Calculated properties

monoclinic Ge<sub>2</sub>H<sub>2</sub>Cl<sub>4</sub> (#14) | DFT-LDA (remark: doubtful: it includes the strain energy of another functional's geometry) | energy of formation -0.67 eV/atom
MoPO4 (Cmcm), at 15 GPa | r2SCAN meta-GGA (remark: not the ground state) | lattice constant a 5.210 Å | lattice constant b 7.293 Å | lattice constant c 6.549 Å | density 5.096 g/cm³ | mean distance to the nearest neighbour 1.610 Å
cubic SiC<sub>2</sub>N<sub>4</sub> (#224), +1% equibiaxial strain in (001) | WC (remark: doubtful) | hole mass (harmonic mean over directions) 0.845 m_e
Sr2SI2 (P-3m1) | rev-vdW-DF2 | volume 36.7 Å³/atom
tetragonal W<sub>3</sub>As<sub>4</sub> (#139) | HSE06 hybrid DFT | volume 15.7 Å³/atom
Hf3PtSe8 (P1) | HSE06+D3 | longest distance from Se to its first shell of neighbours 2.730 Å
trigonal FeCoSn (#156) | PET-OMat-S (machine-learned potential) | shear modulus (Hill average) 53.26 GPa | Young's modulus (Hill average) 141.7 GPa | elastic constant C11 231.0 GPa | elastic constant C12 101.5 GPa | elastic constant C13 94.85 GPa | elastic constant C33 212.8 GPa
cubic palladium monotelluride (#225), +0.5% equibiaxial strain in (001) | r2SCAN meta-GGA (remark: without LO-TO splitting) | top optical phonon 142 cm-1
monoclinic Rb<sub>2</sub>SrSn<sub>2</sub>Te<sub>4</sub> (#12) | SG4 | calculated smallest direct gap 0.674 eV
monoclinic InNF (#12) | r2SCAN+rVV10 | mean electron mass 0.58 m_e
monoclinic Ag<sub>3</sub>Cl<sub>5</sub> (#12), uniaxially strained by +2% along [010] | r2SCAN meta-GGA | calculated band gap 0.00 eV
orthorhombic Co<sub>5</sub>Ni (#65), uniaxially strained by -0.8% along [100] | HSEsol | volume 10.9 Å³/atom
tetragonal Y<sub>2</sub>Sc<sub>2</sub>O (#123), P = 4 GPa | rev-vdW-DF2 | volume 20.1 Å³/atom
tetragonal Y<sub>2</sub>PdMn<sub>3</sub>Al<sub>4</sub> (#115) | PET-OMat-S (machine-learned potential) (remark: doubtful: it relaxed to a cell whose proportions differ from the given one's by over 8%; without LO-TO splitting) | top optical phonon 340 cm-1
Fe2P-type dipalladium silicide, uniaxially strained by +1.5% along [11-20] | LAK | density of states within about 0.2 eV of the Fermi level 0.199 states/eV per atom
triclinic C<sub>8</sub>H<sub>14</sub>O<sub>4</sub> (#1), (010) in-plane biaxial strain of +1%, no out-of-plane cell relaxation | rVV10 (remark: doubtful) | mean electron mass 6.91 m_e
YNi4Si6 (I-42m) | PET-OMat-S (machine-learned potential) | volume 14.2 Å³/atom
alpha-Bi2SeO5 (Aem2) | MACE-MPA-0+D3(BJ) (machine-learned potential) | energy of formation -1.39 eV/atom; vs experiment: formation enthalpy = -959.49 kJ/mol (298.15 K, solution reaction calorimetry)
tetragonal Fe<sub>6</sub>Co<sub>2</sub>MnNi (#99) | WC | net moment 1.96 μB/atom
tetragonal Cs<sub>3</sub>RbS<sub>2</sub> (#115) | GGA-PBEsol | energy of formation -1.07 eV/atom
orthorhombic Mn<sub>3</sub>Co<sub>3</sub>Ni<sub>2</sub> (#71) | r2SCAN meta-GGA | calculated band gap 0.00 eV
trigonal MgHg<sub>2</sub>SSe<sub>2</sub> (#156) | r2SCAN meta-GGA | density of states within about 0.2 eV of the Fermi level 0.338 states/eV per atom
L10 VRh, +1.12% shear deformation between [110] and [001] | DFT-LDA | density of states within about 0.2 eV of the Fermi level 1.062 states/eV per atom | mean Fermi velocity 4.548 10⁵ m/s | energy relative to the unstrained cell 0.724 meV/atom | shear stress 1.594 GPa
cubic Cu<sub>7</sub>Ge (#225) | GGA-PBEsol (remark: doubtful) | density of states within about 0.2 eV of the Fermi level 0.286 states/eV per atom
C4H15B11Br6Pb (P-1) | rVV10 | mean electron mass 1.02 m_e
trigonal Ga<sub>2</sub>In<sub>2</sub>As<sub>3</sub>Sb (#156) | MVS | calculated band gap 0.66 eV
Sn6SiO8 (F-43m) | HSE06 hybrid DFT | volume 18.6 Å³/atom; vs experiment: Sn6SiO8 (P63mc): volume = 18.77 Å³/atom (diffraction)
K2TaNbO6 (Fm-3m) | GGA-PBEsol | energy relative to the Cm structure 2.38 meV/atom
V6SnSb (Pm-3) | GGA-PBEsol | energy of formation -0.19 eV/atom
GaB<sub>3</sub>N<sub>2</sub>P<sub>2</sub>, 2D sheet, uniaxial ΔL/L<sub>0</sub> = +1% along the in-plane direction orthogonal to a shortest lattice vector | HSE06 hybrid DFT | lattice constant a 3.051 Å | lattice constant b 5.302 Å | mean distance to the nearest neighbour 1.616 Å | height between the outermost atoms 3.354 Å | shortest distance from N to its first shell of neighbours 1.377 Å | longest distance from N to its first shell of neighbours 1.426 Å
MgScRhPt (F-43m) | PET-MAD-S 1.6 (machine-learned potential) (remark: without LO-TO splitting) | top optical phonon 296 cm-1
tetragonal CrIr (#123) | MS2 | density of states within about 0.2 eV of the Fermi level 0.767 states/eV per atom | mean Fermi velocity 4.817 10⁵ m/s